We ran PBEsol on rock-salt YSe in No. 225 and found that its crystallographic density D_x is 6.05 g/cm3 and its DOS(E_F) is 0.50 per eV per atom. We ran LDA on K2LiAlCl6 in No. 225 and found that its TDDFT absorption depth at 30.4 nm is 103.2 nm, its TDDFT absorption depth at 58.4 nm is 10.7 nm, its R(30.4 nm) from TDDFT is 0.55 %, its R(58.4 nm) from TDDFT is 7.0 % and its attenuation length at λ = 30.4 nm normalized to its value at λ = 58.4 nm is 9.6. We ran r2SCAN+rVV10 on Li2LaInTe4 in No. 121 and found that its theoretical energy gap is 1.26 eV. We ran r2SCAN on V6ReGa in No. 200 and found that its unscreened plasma frequency ω_p from the r²SCAN functional is 3.21 eV, its line resistivity at 8 nm linewidth and 300 K (square cross-section, r2SCAN) is 61.2 micro-ohm cm, its electrical resistivity due to phonon scattering at 77 K, calculated with Ziman's formula and the r2SCAN functional is 4.76 micro-ohm cm, its r2SCAN relative temperature coefficient of the electron-phonon resistivity, d(ln ρ)/dT, at 300 K is 0.39 % per K, its Drude relaxation time at 300 K (r2SCAN) is 10.0 fs and its resistivity ratio of the least conductive to the most conductive direction at the r2SCAN level is 1. We ran r2SCAN on Zr2GeTe2 in No. 166 and found that its resistivity ρ at 300 K is 26.6 micro-ohm cm. When KCuSe in No. 194 is calculated with r2SCAN with spin-orbit coupling, the r²SCAN band gap including spin–orbit coupling is 0.67 eV. We ran a calculation of effective masses (r2SCAN on HSE06's structure, without spin-orbit coupling) on rock-salt ZnO in No. 225 and found that its r²SCAN mean hole effective mass m_h* is 0.95 m₀, its conduction-band density of states effective mass is 0.22 m₀, its smallest principal value of the conduction-band effective mass tensor is 0.22 m₀, its heaviest principal electron mass is 0.22 m₀, its CB to CB+1 separation ΔE at the CBM k-point is 5.00 eV and its m*_DOS,h is 9.13 m₀. Experiment gives ZnO (P63mc) a hole mass of 0.59 m_e (overall value). Experiment gives ZnO (hexagonal, P63mc) an electron mass of 0.27 m_e (300 K). When alpha-LiAlO2 in R-3m is calculated with PBEsol, at 300 K with vibrations, the PBEsol volume at 300 K including vibrational effects is 8.21 Å3/atom. When LiAlO2 (P41212) is measured, the volume is 10.43 Å³/atom (345 K, diffraction). When TeCl2F2 in P-421m is calculated with r2SCAN+D4, the principal EFG component V_zz at Cl is 28.67 10²¹ V/m², the EFG asymmetry parameter η at Cl is 0.09, the ³⁵Cl NQR frequency is 28.35 MHz and the ³⁵Cl quadrupolar coupling constant C_Q is 56.63 MHz. We ran r2SCAN on rhombohedral YOCl and found that its total magnetic moment per atom is 0.00 μB per atom. When Y2AsTe in No. 166 is calculated with r2SCAN, the crystallographic density D_x is 5.85 g/cm3, the E_coh is 5.10 eV/atom and the DOS(E_F) is 0.385 per eV per atom. When K3Au4Zn5 in No. 164 is calculated with r2SCAN+rVV10, the crystallographic density D_x is 6.77 g/cm3, the E_coh is 2.41 eV/atom and the DOS(E_F) is 0.29 per eV per atom. We ran PBE on LuCuHgSe3 in No. 160 and found that its formation enthalpy is -0.77 eV/atom. When K5BiWO4 in R-3m is calculated with r2SCAN, the total magnetic moment per atom is 0.00 μB per atom. When Cs2SnGe3O9 in No. 176 is calculated with r2SCAN+rVV10, the formation enthalpy is -2.00 eV/atom. We ran r2SCAN on ThTl2 in Imma and found that its formation enthalpy is -0.13 eV/atom.